Computed values

DFT-r2SCAN gives trichromium dicarbide in P4/mbm (+1.5% biaxial strain in the (110) plane) a volume of 8.5 Å³ per atom. Measurements on unstrained Cr3C2 (Pnma) find a volume of 9.02 Å³/atom (diffraction).

r²SCAN+D3(BJ) gives Ta2MoS2Se4 in P3m1 a lattice constant a of 3.358 Å, a lattice constant c of 19.61 Å, a density of 7.268 g/cm³ and a mean distance to the nearest neighbour of 2.531 Å.

DFT-PBEsol predicts that the Mn-Fe-Co-Pt compound MnFe3Co3Pt in P4mm (remark: not the ground state) has a density of states within about 0.2 eV of the Fermi level of 1.139 states/eV per atom, a spin polarisation near the Fermi level of -3.29 % and a largest spin moment on one atom of 2.950 μB.

vdW-DF2 gives tin(II) oxide in I4/m a theoretical smallest direct gap of 1.505 eV. In experiments on SnO (P4/nmm), the smallest direct gap is 2.27 eV.